## CuO [F-43m]
DFT-r2SCAN results
stiffness matrix element C44: 35.83 GPa
Poisson's ratio νH in the Hill approximation: 0.444
lab value: CuO (C2/c): Poisson's ratio 0.31 (polycrystal, measured elastic data extrapolated to full density)

## ZrCu [R3̄m, no. 166]
MACE-MPA-0 (machine-learned potential) results
relative total energy (Cm phase taken as zero): 282.3 meV atom⁻¹

## ordered CoPtSi₀.₅Ge₀.₅ [P3m1, no. 156]
DFT-PBE results
magnetization M: 0.18 μB per atom

## C₁₁Si [Cm, no. 8]
DFT-PBE results
harmonic average of the effective mass of holes over crystal directions: 0.498 m_e

## Al₂InF₉ [P4/mmm, no. 123]
PET-MAD-S 1.6+D3(BJ) (machine-learned potential) results
stiffness matrix element C44: 24.56 GPa
Poisson's ratio νH in the Hill approximation: 0.305
longitudinal sound speed in the polycrystalline material: 7.459 km/s
aggregate shear-wave velocity VS: 3.954 km/s
ΘD (elastic): 547.1 K

## B3SbP4 [P-4m2]
MACE-MPA-0 (machine-learned potential) results
formation energy from the elements: -0.10 eV atom⁻¹

## WMoS2Te2, sheet, +3% biaxial strain in its plane
SCAN results
conduction band minimum below the vacuum level: 4.35 eV

## GeSiO4 [Cmmm], +2% uniaxial strain along [100]
rigid-ion Morse (force field) results
strain energy: 3.584 meV atom⁻¹
uniaxial tensile stress (negative in compression): 6.320 GPa